Computed values

* K3B6O10Cl (R3m): GGA-PBE lattice constant a 10.164 Å, lattice constant c 9.069 Å [measured: a = 10.075, c = 8.864 Å (296 K, diffraction)]
* hexagonal MnAs: optB88-vdW magnetic moment 1.44 μB/atom [measured: saturation moment per atom 1.7 μB (NiAs type, extrapolated to 0 K, magnetization)]
* ferroelectric NaNO2: GGA-PBEsol volume 13.3 Å³/atom [measured: volume 13.83 Å³/atom (diffraction)]
* β-GeS2 (P21/c): HSEsol calculated band gap 3.46 eV [measured: GeS2 (phase not stated): band gap 3.4 eV]
* Cs2CrO4 (Pnma): MS2 volume 21.4 Å³/atom [measured: volume 20.71 Å³/atom (diffraction)]
* diopside (CaMgSi2O6) (C2/c): r²SCAN+D4 lattice constant a 9.729 Å, lattice constant b 8.872 Å, lattice constant c 5.245 Å, cell angle β 105.89 degrees [measured: a = 9.747, b = 8.932, c = 5.249 Å (powder XRD, on the paper's own axes)]
* CaV2O6 (C2/m), with r2SCAN cell and atomic positions: DD-RSH-CAM calculated least direct gap 6.44 eV
* K2Mn(SO4)2·2H2O (P-1): HSEsol volume 11.7 Å³/atom [measured: volume 11.94 Å³/atom (diffraction)]
* D03 Mn3Si: r²SCAN+rVV10 spin moment of Mn 3.04 μB [measured: ordered moment 1.72 μB (DO3, for Mn, B site)]
* Pt2Si (I4/mmm): HSE06, corrected for spin-orbit coupling formation energy -0.80 eV/atom [measured: formation enthalpy -213 kJ/mol (298 K)]
* rock-salt RbI: MACE-MPA-0 (a learned potential that was trained on PBE), at its own relaxed structure and not DFT's formation energy -1.51 eV/atom [measured: formation enthalpy -80.6 kcal/mol (single crystal, 298 K)]
* La3CuO2S3 (Pnma): HSE06+D3 formation energy -2.70 eV/atom
* BaAl4Se7 (Pc): vdW-DF-cx calculated band gap 2.45 eV
* β-NaFeO2-type LiGaSe2: LAK calculated band gap 2.88 eV [measured: band gap 3.3 eV (powder, diffuse reflectance)]
* Na2MnGe2Se6 (I4/mcm): rev-vdW-DF2 volume 26.0 Å³/atom [measured: volume 26.19 Å³/atom (153 K, diffraction)]
* alpha-Bi2Mo3O12, with r2SCAN cell and atomic positions: HSE06 with spin-orbit coupling calculated least direct gap 3.47 eV [measured: band gap 2.88 eV]